Computed values

Within DFT-r2SCAN, TaNbB₄ (Pmma, #51) (superlattice with 2/2 periodicity) is found to have an average distance from Nb to its 12 nearest neighbors of 2.439 angstrom.

Within GLLB-SC, Mg₅ZnTeS₂Se₃ (P1, #1) is found to have a hole conductivity effective mass (directional harmonic mean) of 0.752 m_e.

beta-beryllium oxide was studied in DD-r²SCANH, where its calculated Eg (direct) equals 11.34 eV. In the lab, BeO (P63mc) shows a band gap of 10.59 eV (ground-state structure, not zinc-blende; at Γ).

silica (Cc, #9) (+1.6% equibiaxial strain in (010), other strain components zero) was studied in non-SCC DFTB (tight binding), where its strain energy Es equals 1.764 meV/atom and its average in-plane stress (tensile positive) equals 1.240 GPa.

Within DFT-HSE06, C54 RuAl₂ (3 GPa) is found to have a calculated band gap of 0.60 eV. In experiments on RuAl2 (Fddd) at ambient pressure, the band gap is 0.3 eV (polycrystal, 95% dense, Arrhenius fit of resistivity above 500 K).

Within DFT-r2SCAN, Mg5CdPt4Au2 (I4/mmm) is found to have a formation enthalpy of -0.72 eV atom⁻¹.

Within DFT-PBEsol, La₂Ag₃Ga (Cm, #8) is found to have a lowest optical phonon frequency at Γ (imaginary shown as negative) of 57.20 cm⁻¹, an electron-phonon coupling constant λ of 0.522 and an electron mean free path λ (300 K) of 4.033 nm.

TiCu₂ (P6/mmm, #191) was studied in DFT (LDA) (remark: doubtful: it includes the strain energy of another functional's geometry), where its formation enthalpy equals -0.13 eV atom⁻¹.

La₂AgCuSi₂ (P6̄m2, #187) was studied in vdW-DF3-opt2, where its formation enthalpy equals -0.59 eV atom⁻¹.

Ba₂HFI₂ (P4̄m2, #115) (+1.6% axial strain along [110] at fixed cross-section) was studied in DFT-r2SCAN (remark: without LO-TO splitting), where its top zone-centre optical mode equals 769 cm⁻¹.

tin telluride (Cmc2₁, #36) was studied in r²SCAN+rVV10, where its ρ_calc equals 6.332 g/cm3, its average nearest-neighbor distance ⟨dNN⟩ equals 2.928 angstrom, its length of lattice vector a equals 4.475 angstrom, its b-axis lattice constant equals 12.36 angstrom, its c equals 4.671 angstrom and its mean distance d_avg of the 4 nearest atoms from the Sn site equals 3.109 angstrom. Measurements on SnTe (cubic, Fm-3m) find a density of 6.445 g/cm³ (298 K).

LiBiOSe (P4/nmm, #129) was studied in MS1, where its mean atomic volume equals 17.7 Å³/atom.

Within DFT-HSE06, SrPt₂Hg₃ (P6/mmm, #191) (+3.38% shear, axes [0001] and [112̄0]) is found to have an electronic density of states near the Fermi level (within about 0.2 eV) of 0.358 states/eV per atom, a strain energy Es of 2.922 meV/atom and a shear stress component of 1.161 GPa.

BaAl2SiSe6 (P1) (-1.2% biaxial strain in the (010) plane) was studied in r²SCANh, where its calculated band gap equals 3.35 eV.

Within DFT-HSE06, Na₂TiTeO₆ (R3, #146) (under biaxial strain of -2.4% in the (0001) plane) is found to have an εzz (z normal to the (0001) plane) of 1.395 %.

Within DFT (LDA), Sc₂ZnSnO₆ (R3, #146) (remark: doubtful: it includes the strain energy of another functional's geometry) is found to have a formation enthalpy of -2.80 eV atom⁻¹.

Mg₂Sn₂Se₃Te (Cm, #8) (under biaxial strain of -1% in the (100) plane) was studied in DFT-PBEsol, where its lowest optical phonon frequency at Γ (imaginary shown as negative) equals 64.68 cm⁻¹.

KYIn₂Br₆ (R3, #146) was studied in DFT-PBEsol, where its CBM effective mass equals 1.69 m_e.

WCo₂Cu (I4/mmm, #139) was studied in DFT-HSE06, where its ⟨vF⟩ equals 5.599 10⁵ m/s.

BaSr₂ZrAl₂O₉ (P3̄m1, #164) was studied in DFT-PBEsol, where its polycrystalline shear wave velocity equals 3.840 km s⁻¹ and its Debye temperature ΘD from the average sound velocity equals 553.9 K.

Within DFT-HSE06, Ti₃Co₂IrAl₆ (Cmmm, #65) is found to have a formation enthalpy of -0.55 eV atom⁻¹.

Within DFT-r2SCAN, Mg3ZnSeTe3 (Pm) is found to have a CBM effective mass of 0.18 m_e.

Within TASK, Cd₄MgTe₅ (R3m, #160) is found to have a hole conductivity effective mass (directional harmonic mean) of 0.342 m_e.

Within DFT-PBEsol, LiYS₂ (R3m, #160) is found to have a mean atomic volume of 20.6 Å³/atom.

Within MACE-MPA-0 (machine-learned potential), Zr2ZnIn (I4/mmm) is found to have a G_VRH of 41.35 GPa, a Hill Young's modulus EH of 107.5 GPa, an elastic modulus C11 of 119.9 GPa, an elastic modulus C12 of 66.16 GPa, an elastic modulus C13 of 76.73 GPa and an elastic modulus C33 of 133.4 GPa.

Within DFT-r2SCAN, SrCaAuSb (F-43m) is found to have a CBM effective mass of 0.17 m_e.

LaRuRhAs₂ (I4̄m2, #119) was studied in DFT-PBEsol, where its electronic density of states near the Fermi level (within about 0.2 eV) equals 0.558 states/eV per atom, its G_VRH equals 49.28 GPa, its Hill Young's modulus EH equals 129.1 GPa, its elastic modulus C11 equals 233.9 GPa, its elastic modulus C12 equals 102.5 GPa and its elastic modulus C13 equals 83.32 GPa.

Within DFT-HSE06, RbK2OCl (P4/mbm) is found to have a formation enthalpy of -1.40 eV atom⁻¹.

AgSnSb (F4̄3m, #216) ([001] axis strained uniaxially by +2.25%) was studied in r²SCAN+rVV10, where its mean atomic volume equals 26.0 Å³/atom.

Within MGGAC, InAl₃AsSb₃ (Amm2, #38) is found to have a calculated Eg (direct) of 1.453 eV.

Within TPSS, chalcopyrite beryllium silicon nitride (under biaxial strain of -1.5% in the (100) plane) is found to have a calculated band gap of 3.43 eV.

Within MACE-MPA-0 (machine-learned potential), MnNi₂CuN (P4/mmm, #123) (remark: not the ground state) is found to have an elastic modulus C44 of 75.69 GPa, a Poisson's ratio (Voigt–Reuss–Hill average) of 0.295, an isotropic aggregate VP of 6.101 km s⁻¹, a polycrystalline shear wave velocity of 3.288 km s⁻¹ and a Debye temperature ΘD from the average sound velocity of 492.9 K.